{"formula": "TiTaO4", "sg": "P21/c", "case": "(001) surface plane, 10.1 Å film", "xc": "HSE12s", "calculated electronic band gap [eV]": 2.53}
{"formula": "PdTl2F6", "sg": "Fm-3m", "case": "(110) surface, 9.0 Å film", "xc": "HSE03", "calculated electronic band gap [eV]": 3.50}
{"formula": "K3AgAu2As2", "sg": "C2/m", "xc": "HSE06", "calculated electronic band gap [eV]": 1.57}
{"formula": "monoclinic Cu2GeS3", "measured": "band gap 1.65 eV (powder, 295 K, quantum-efficiency edge)", "xc": "HSE06", "calculated electronic band gap [eV]": 1.42}
{"formula": "Ge4Bi2TaNbO12", "sg": "P1", "xc": "HSE06", "remark": "doubtful: the cells may differ in a second way, such as a distortion that only some of them made, so their differences needn't come from the stated change", "calculated electronic band gap [eV]": 2.76}
{"formula": "InGa2Al2Sb5", "sg": "Cm", "case": "(010) surface, 4.4 Å film", "xc": "HSE06", "calculated electronic band gap [eV]": 1.75}
{"formula": "Sc3Cu4Si2", "sg": "P-62m", "case": "(10-10) surface plane, 11.0 Å film", "xc": "vdW-DF2", "calculated electronic band gap [eV]": 0.00}
{"formula": "ZrNbBi", "sg": "Fmmm", "xc": "PBEsol+DMFT", "calculated electronic band gap [eV]": 0.00}
{"formula": "CaNiSi2", "case": "film with its surfaces parallel to the (11-20) planes, about 8 Å thick (on the ordered crystal's own axes), with Sr for the outermost Ca", "xc": "r2SCAN", "calculated electronic band gap [eV]": 0.00}
{"formula": "TaSi2C3", "sg": "Cmc21", "case": "(010) surface plane, 8.5 Å film", "xc": "HSE06", "calculated electronic band gap [eV]": 0.00}
{"formula": "Ba2YS3", "case": "(010) film, about 13 Å thick (on the ordered crystal's own axes), with Se for the outermost S", "xc": "HSE06", "calculated electronic band gap [eV]": 0.00}
{"formula": "Sc2InSe", "sg": "P63/mmc", "xc": "r2SCAN", "calculated electronic band gap [eV]": 0.00}